orthorhombic W₂Se₃Te (space group Imm2) (under biaxial strain of -0.5% in the (010) plane) was studied in optB88-vdW, where its theoretical smallest direct gap equals 0.933 eV.

orthorhombic Sr₂SeCl₂ (space group Ibam) (in the Sr₂SCl₂ lattice) was studied in GGA-PBE, where its theoretical smallest direct gap equals 2.641 eV.

ZrTi3O8 (space group P-4m2) (-1.2% biaxial strain in the (110) plane) was studied in GW (G0W0 from PBEsol), where its theoretical smallest direct gap equals 3.845 eV.

Within HSE06@PBE, hexagonal indium gallium aluminum oxide (In₂GaAlO₆) (space group P6̄m2) ([0001] axis strained uniaxially by +1.5%) is found to have a theoretical smallest direct gap of 3.699 eV.

WMo3S8 (space group Imm2) (-0.75% biaxial strain in the (010) plane) was studied in GFN1-xTB (tight binding) (remark: doubtful: it relaxed to a cell whose proportions differ from the given one's by over 8%), where its theoretical smallest direct gap equals 1.340 eV.

Within GGA-PBE, orthorhombic magnesium zinc oxide (MgZn₂O₃) (space group Cmc2₁) (under biaxial strain of -1% in the (010) plane) is found to have a theoretical smallest direct gap of 1.436 eV. Experimentally, MgZn2O3 (alloy, P63mc) has a band gap of 3.99 eV (film, optical transmission).

Within r²SCAN, cubic barium hafnium sulfide (BaHfS₃) (space group Pm3̄m) is found to have a theoretical smallest direct gap of 1.398 eV.

Within HSE06@PBE, PHF2 (space group P212121) (at 1.5 GPa) is found to have a theoretical smallest direct gap of 3.896 eV.

orthorhombic magnesium zinc oxide (MgZn₃O₄) (space group Amm2) ([010] axis strained uniaxially by -3%) was studied in GW (G0W0 from PBEsol), where its theoretical smallest direct gap equals 2.500 eV. Measurements on Mg0.25Zn0.75O (alloy, wurtzite, P63mc) find a band gap of 3.8 eV (film, 300 K, optical absorption).

hexagonal Sn₆SiO₈ (space group P6₃mc) ([0001] axis strained uniaxially by -0.5%) was studied in HSE06@PBE, where its theoretical smallest direct gap equals 2.605 eV.

A 2D slab of Si₂AsP was studied in HSE, where its theoretical smallest direct gap equals 2.542 eV.

Within optB88-vdW, Li5NCl2 (space group R-3m) (+0.75% uniaxial strain along [1-100]) is found to have a theoretical smallest direct gap of 2.106 eV.

Within GGA-PBEsol, monoclinic GeSiN₂O (space group P2₁) is found to have a theoretical smallest direct gap of 3.637 eV.

trigonal copper aluminum telluride (CuAlTe₂) (space group P3m1) (under an applied pressure of 2 GPa) was studied in r2SCAN+D3(BJ) (remark: doubtful: the gap is so narrow that the bands may be crossed or inverted), where its theoretical smallest direct gap equals 0.016 eV. In the lab, CuAlTe2 (I-42d) at ambient pressure shows a band gap of 2.06 eV.

Within GW (G0W0 from PBE), hexagonal cesium indium oxide (CsInO₂) (space group P6₃/mmc) (under an applied pressure of 16 GPa) is found to have a theoretical smallest direct gap of 4.130 eV.

Within LAK, rhombohedral yttrium aluminum oxide (YAlO₃) (space group R3̄c) is found to have a theoretical smallest direct gap of 5.843 eV.

In3GaN4 (space group Pm) (+2.4% shear strain between [010] and [100]) was studied in mBJ, where its theoretical smallest direct gap equals 1.096 eV.

A 2D slab of indium sulfide (InS) was studied in HSE06@PBE, where its theoretical smallest direct gap equals 2.495 eV.

Within WC, Y2In3N5 (space group Immm) (on the lattice of Y2Sc3N5) is found to have a theoretical smallest direct gap of 0.594 eV.

Within GGA-PBE, orthorhombic Al₂NP (space group Pmc2₁) is found to have a theoretical smallest direct gap of 0.710 eV.

trigonal potassium palladium carbide (K₂PdC₂) (space group P3̄m1) ([0001] axis strained uniaxially by +1.2%) was studied in HSE, where its theoretical smallest direct gap equals 2.358 eV. Measurements on unstrained K2PdC2 (P-3m1) find a smallest direct gap of 2.55 eV (powder, diffuse reflectance).

GeSi2O6 (space group C2) (+1.6% biaxial strain in the (001) plane) was studied in GGA-PBEsol, where its theoretical smallest direct gap equals 4.631 eV.

orthorhombic Ga₄P₃As (space group Amm2) ([100] axis strained uniaxially by +2.25%) was studied in HSE06@PBE, where its theoretical smallest direct gap equals 1.903 eV.

Within HSE06@PBE, monoclinic InPS₂Te₂ (space group C2) (under biaxial strain of -2% in the (001) plane) is found to have a theoretical smallest direct gap of 1.030 eV.

Within HSEsol, rhombohedral AlGa₃AsP₃ (space group R3m) is found to have a theoretical smallest direct gap of 1.866 eV.

Within GGA-PBE, tetragonal Ag₄FCl₃ (space group P4/mmm) (under biaxial strain of +0.5% in the (110) plane) is found to have a theoretical smallest direct gap of 2.033 eV.

Within HSEsol, cubic cesium lithium chromium oxide (CsLiCrO₄) (space group F4̄3m) (under biaxial strain of -3% in the (111) plane) is found to have a theoretical smallest direct gap of 4.115 eV.

Within LAK, monoclinic silver phosphide (AgP₂) (space group P2₁/c) ([001], [010] shear strain component = +1.5%) is found to have a theoretical smallest direct gap of 1.117 eV.

Within HSE06@PBE, rock-salt LiH ([110], [001] shear strain component = +3.6%) is found to have a theoretical smallest direct gap of 3.966 eV.

Within HSE06@PBE, rhombohedral indium oxide (In₂O₃) (space group R3m) is found to have a theoretical smallest direct gap of 2.216 eV. When In2O3 (Ia-3) is measured, the band gap is 2.7 eV.

alpha-quartz SiO₂ was studied in r2SCAN+D3(BJ), where its theoretical smallest direct gap equals 6.817 eV. Experimentally, SiO2 (P42/mnm) has an optical gap of 8.75 eV (single crystal, 290 K, optical absorption threshold).

hexagonal Ba₂H₃NO₆ (space group P6̄2m) was studied in HSE, where its theoretical smallest direct gap equals 4.552 eV.